Calculated properties

Formula; Symmetry; Case; Functional; Theoretical band gap [eV]; measured
rutile-type silicon dioxide; -; -; HSE06@PBE; 7.3; optical gap = 8.75 eV (single crystal, 290 K, optical absorption threshold)
PbFCl-type FIPb; -; ultrathin sheet, 1-layer-thick film; HSE06@PBE; 3.1; -
cobalt (Co); -; (110)-oriented film, around 8 angstroms thick, outermost cobalt swapped out for nickel; r2SCAN; 0.0; -
gamma-yttrium pyrosilicate; -; (010) surface plane, 10.8 Å thick film; HSE06@PBE; 5.9; -
In5GaAl4P10; Pm; -; PBE+D3(BJ); 1.3; In5GaAl4P10 (alloy, F-43m): smallest direct gap = 2.38 eV (film, 300 K, contactless electroreflectance)
ordered GaSb0.25As0.75; P-43m, cubic; -; HSE03; 0.7; GaSb0.25As0.75 (alloy, F-43m): band gap = 1.08 eV (film, 300 K, photoemission)
ordered Sc0.8Al0.2N; Immm, orthorhombic; -; HSE03; 1.1; -
GaSe; P-6m2; sheet, 1 layer; r2SCAN; 2.5; GaSe (P-6m2): optical gap = 2.4 eV (film, 2 layers, photoluminescence)